First-principles data

1. AuAlSn2(11-20) (P-3m1), 6.8 Å film: DFT (PBE) density of electronic states g(E) within roughly 0.2 eV on either side of the Fermi level 0.480 states/eV per atom
2. In5NP2As2 (Cm): DFT (PBEsol) calculated highest occupied to lowest unoccupied eigenvalue gap 0.000 eV
3. Na3AlGeSe(0 1 0) (Ima2), 13.8 Å film: PBE+D3(BJ) electron affinity (EA) 2.21 eV
4. LiMgPtSn (F-43m), zinc incorporated on the magnesium sublattice, 1 in 8: DFT (r2SCAN) substitutional energy 0.70 eV
5. ordered AlAs0.5Sb0.5 (P-4m2), tellurium incorporated on the arsenic sublattice, 1 in 8: DFT (PBE) substitutional energy 0.98 eV
6. ordered In0.5Al0.25Ga0.25Te (P3m1), germanium incorporated on the aluminum sublattice, 1 in 4: rev-vdW-DF2 (remark: doubtful: the moment doesn't fit the electron count, so bands are partly filled on this k-mesh) M_tot per cell 0.557 μ_B, maximum local spin moment 0.081 μ_B
7. ordered Sn0.125Si0.375Ge0.5 (Cm), aluminum incorporated on the silicon sublattice (site 1 of 3), 1 in 12: optB88-vdW density of electronic states g(E) within roughly 0.4 eV on either side of the Fermi level 0.115 states/eV per atom
8. ferroelectric NaNO2(1 0 0), 5.3 Å film: HSE06@PBE electron affinity (EA) 2.33 eV
9. gamma-Ni: DFT (PBEsol) average volume per atom 10.4 Å³ per atom; vs measured: volume 10.94 Å³/atom (293 K, diffraction)
10. RuPd3 (Pm-3m): PET-OMAD-S (machine-learned potential) VRH shear modulus G 99.27 GPa, modulus of elasticity (Hill average) 259.4 GPa, maximum zone-centre vibrational frequency of the computational cell 225.4 cm^-1, ΔE_mix vs. Fm-3m Pd and Fm-3m Ru 191.8 meV per atom, polycrystalline Poisson's ratio ν (Hill average) 0.307, isotropic aggregate VP 5.379 km/s
11. wurtzite ZnO (P63mc), gallium incorporated on the zinc sublattice, 25% Ga: DFT (r2SCAN) calculated highest occupied to lowest unoccupied eigenvalue gap 0.000 eV
12. rock-salt HfN (Fm-3m), (001) surface, 6.7 Å film: DFT (r2SCAN) (remark: doubtful: the k-mesh, or the interpolation on it, may be too coarse) E_vac − EF 2.01 eV; vs measured: HfN (Fm-3m): work function 3.7 eV
13. Pd2Si (P31m), neutral hydrogen interstitial, 27-atom cell: DFT (PBE) largest displacement of a host atom 0.243 Å
14. ordered AlP0.8As0.2(1 0 0) (I-4), 13.2 Å film: revPBE (remark: doubtful: it includes the strain energy of another functional's geometry) surface energy per unit area 1.38 J/m2
15. NbMoCr2N2(1 1 0) (P4mm), 8.5 Å film: PET-OMat-S (machine-learned potential) surface energy per unit area 1.57 J/m2
16. ThGaSi (I-4m2), neutral thorium vacancy (next to 4 Ga and 8 Si), 30-atom cell, from the pure elements: PET-MAD-S 1.6 (machine-learned potential) formation enthalpy 3.35 eV